La₂Sb [I4/mmm] / r²SCAN / volume: 33.0 Å³/atom; vs experimental value: volume 32.32 Å³/atom (diffraction)
NaBaTiBiO₆ [F4̄3m], +1% equibiaxial strain in (001), other strain components zero / HSE06 (remark: doubtful) / hole mass (harmonic mean over directions): 1.288 m_e
IrCo2Ni2 [C2/m] / PBEsol / formation energy: 0.04 eV/atom
Rb₂K₂Ag₂AsP [P1], P1 configuration, 67% heteroatomic pairs / MACE-MPA-0 (machine-learned potential) / transverse speed of sound in a polycrystal: 1.573 km/s / elastic Debye temperature: 166.3 K
AgCu [P4/mmm], -2% [100] uniaxial strain / PET-OMAD-S (machine-learned potential) / energy relative to the unstrained cell: 1.944 meV/atom / uniaxial stress, positive in tension: -2.386 GPa
CaPbCu4O6 [P21/m] / r²SCAN / volume: 13.2 Å³/atom
dolomite CaMgC₂O₆ / PBEsol / calculated smallest direct gap: 5.490 eV
anti-B-sesquioxide-type Mg₃N₂ / PBEsol / calculated band gap: 1.50 eV; vs experimental value: Mg3N2 (Ia-3): band gap 2.8 eV
Ga₂Al₂As₃Sb [P3m1] / rSCAN / volume: 24.3 Å³/atom
CoNi₅ [P4/mmm], +0.5% biaxial strain parallel to (001) / AM05 / calculated band gap: 0.00 eV
ordered W₀.₇₅Mo₀.₂₅O₃ [Pmmm], +1.6% equibiaxial strain in (010), other strain components zero / r²SCAN (remark: doubtful) / mean electron effective mass: 0.26 m_e
C₂H₁₂F₆N₆Ti [C2/m] / rVV10 / volume: 9.7 Å³/atom
C₁₈H₄Cl₄As₄S₄ [P1̄] / r²SCAN+D3(BJ) (remark: without LO-TO splitting) / highest zone-center phonon frequency: 3183 cm-1
Ba₂SrRuS₆ [I4/m], at 1.5 GPa / PET-OMat-S (machine-learned potential) / volume: 24.7 Å³/atom
V3Co7 [C2/m] / r²SCAN / volume: 10.7 Å³/atom
Sc2Au2Ag3 [C2/m] / PET-MAD-S 1.6 (machine-learned potential) / shear modulus (Hill average): 33.84 GPa / Young's modulus (Hill average): 90.55 GPa / Poisson's ratio (Hill average): 0.338 / longitudinal speed of sound in a polycrystal: 3.628 km/s / transverse speed of sound in a polycrystal: 1.795 km/s / elastic Debye temperature: 227.9 K